Calculated properties

r2SCAN+rVV10 run on CrWSi4N8 (P-6m2) finished: bulk modulus = 133 GPa
r2SCAN meta-GGA run on filled skutterudite UFe4P12 finished: formation energy = -0.55 eV per atom
r2SCAN meta-GGA run on TiWO4 (I41md) finished: density = 7.50 g/cm³, energy above competing phases = 93 meV/atom, cohesive energy = 6.62 eV/atom, states at Fermi level = 0.10 per eV per atom
DD-r2SCANH with spin-orbit coupling run on Cs2Pt3Se4 (Fmmm) finished: computed band gap = 2.50 eV
r2SCAN+rVV10 run on NaTiCl4 (P21/c) finished: density = 2.55 g/cm³, energy above competing phases = 24 meV/atom, cohesive energy = 3.90 eV/atom
r2SCAN meta-GGA run on Th4C3 (Pm-3m) finished: computed band gap = 0.00 eV
HSE06 hybrid DFT run on rhombohedral Ba2BiTaO6 finished: computed band gap = 3.61 eV; vs experiment: Ba2BiTaO6 (R-3): band gap 3.2 eV (film, 40 nm, optical absorption)
r2SCAN meta-GGA run on RbNiMn2O6 (Cm) finished: magnetic moment = 0.00 μB per atom